Simulation summary

With r2SCAN, we obtain for PbCdSe2 (space group P3m1) an a-axis lattice constant of 4.359 Å, a unit-cell parameter c of 8.199 Å, a mass per unit volume of 5.877 g/cm^3 and a nearest-neighbor distance averaged over all atoms of 2.728 Å.
Calculations on rhombohedral Zn2Mg5O7 (space group R-3m) (uniaxially strained by +4.5% along [11-20], zero transverse strain) with rigid-ion Morse (force field) yield a strain energy Es of 16.79 meV per atom and an axial stress under uniaxial loading (tensile positive) of 12.04 GPa.
Calculations on Pb3Ge5 (space group P3m1) with LDA (remark: doubtful: it includes the strain energy of another functional's geometry) yield a formation energy of 0.3 eV atom⁻¹.
With MACE-MPA-0 (machine-learned potential), we obtain for trigonal ordered Si0.25Ge0.75 (space group P3m1) (biaxial ε∥ = +0.75%, (0001) plane) a strain energy Es of 1.338 meV per atom and a mean in-plane stress σ∥ (positive = tensile) of 1.246 GPa.
With LDA, we obtain for cubic InPtLi2 (space group F-43m) an electronic density of states near the Fermi level (within about 0.2 eV) of 0.342 states/eV per atom and a ⟨vF⟩ of 8.967 10⁵ m/s.
With r2SCAN, we obtain for willemite-II trisilicon tetranitride a calculated bandgap of 4.7 eV. Experimentally, Si3N4 (amorphous) has a band gap of 5.0 eV (stoichiometric).
With MACE-MPA-0 (machine-learned potential), we obtain for orthorhombic CoScSi (space group Pnma) (-0.75% uniaxial deformation along [100]) a V/N of 15 A^3/atom.
Calculations on hexagonal TaAlSe4 (space group P-6m2) with PBE (remark: doubtful) yield an electronic density of states near the Fermi level (within about 0.4 eV) of 0.685 states/eV per atom.
With PBE, we obtain for aluminium nitride (AlN) (uniaxially strained by +2% along [0001], zero transverse strain) a nearest-neighbor distance averaged over all atoms of 1.911 Å, a shortest Al–neighbor distance in the first coordination shell of 1.911 Å and a maximum distance from Al to its first-shell neighbors of 1.935 Å.
With MACE-MPA-0+D3(BJ) (machine-learned potential), we obtain for cubic ordered AlAs0.25P0.75 (space group P-43m) a V/N of 21 A^3/atom.
Calculations on orthorhombic ordered In0.5Al0.5As (space group Amm2) with PBE yield a calculated bandgap of 0.0 eV.
Calculations on monoclinic Mo2W2Ta (space group C2/m) (biaxial ε∥ = +0.8%, (001) plane) with PBEsol yield a calculated bandgap of 0.0 eV.
Calculations on ZrGa2-type Al2Ti with EAM (force field) yield a bulk modulus B0 of 53 GPa.
With PBE+U, we obtain for corundum-type V2O3 (space group R-3c) (spins ferromagnetic) (remark: doubtful: it relaxed to a cell whose proportions differ from the given one's by over 8%) a highest spin magnetic moment among all atomic sites of 1.889 Bohr magnetons. When V2O3 (R-3c) is measured, the ordered moment is 1.2 μB (for V).
Calculations on monoclinic GaInO3 (space group Cm) (biaxial ε∥ = -2.4%, (010) plane) with PET-MAD-S 1.6 (machine-learned potential) yield a V/N of 12 A^3/atom. In the lab, unstrained GaInO3 (P63/mmc) shows a volume of 11.42 Å³/atom (diffraction).
Calculations on Mn3Fe2Ni5 (space group P4/mmm) (-0.75% biaxial strain in the (001) plane) with MEAM (force field) yield a V/N of 12 A^3/atom.
With PBE, we obtain for a free-standing 2D crystal of Ga6Te3Se2S (uniaxial strain εxx = +3%, x ∥ shortest lattice vector) a strain energy Es of 5.013 meV per atom and an in-plane uniaxial stress (+ tensile, − compressive) of 1.642 N/m.
Calculations on ThPd (space group Pnma) with r2SCAN yield a V/N of 24 A^3/atom. In the lab, it shows a volume of 24.25 Å³/atom (diffraction).
With PBE, we obtain for L12-ordered PtFe3 a V/N of 13 A^3/atom. In the lab, PtFe3 (Pm-3m) shows a volume of 14.49 Å³/atom (diffraction).
With PET-OMat-S (machine-learned potential), we obtain for tetragonal tantalum dioxide fluoride (TaO2F) (space group P42/mmc) (biaxial ε∥ = -1.5%, (001) plane) a strain energy Es of 10.71 meV per atom and a mean in-plane stress σ∥ (positive = tensile) of -7.741 GPa.
With PET-OMAD-S (machine-learned potential), we obtain for tetragonal ordered Sn0.1Si0.4Ge0.5 (space group I-4m2) a frequency of the lowest Γ-point optical mode (negative values denote imaginary frequencies) of 45.53 cm⁻¹.
With LDA, we obtain for rhombohedral ordered In0.5Ga0.5P0.5As0.5 (space group R3m) ((0001) in-plane biaxial strain of +1.5%, no out-of-plane cell relaxation) (remark: without LO-TO splitting) an ω_max(Γ) of 314 cm⁻¹.
Calculations on hexagonal Ni2RbCs2F9 (space group P63/mmc) with PBE+U yield a net spin moment of 0.4 μ_B/atom.
With PET-OMat-S (machine-learned potential), we obtain for cubic hafnium vanadate (HfV2O7) (space group Pa-3) (biaxial ε∥ = +2.4%, (111) plane) a strain energy Es of 7.802 meV per atom and a mean in-plane stress σ∥ (positive = tensile) of 3.001 GPa.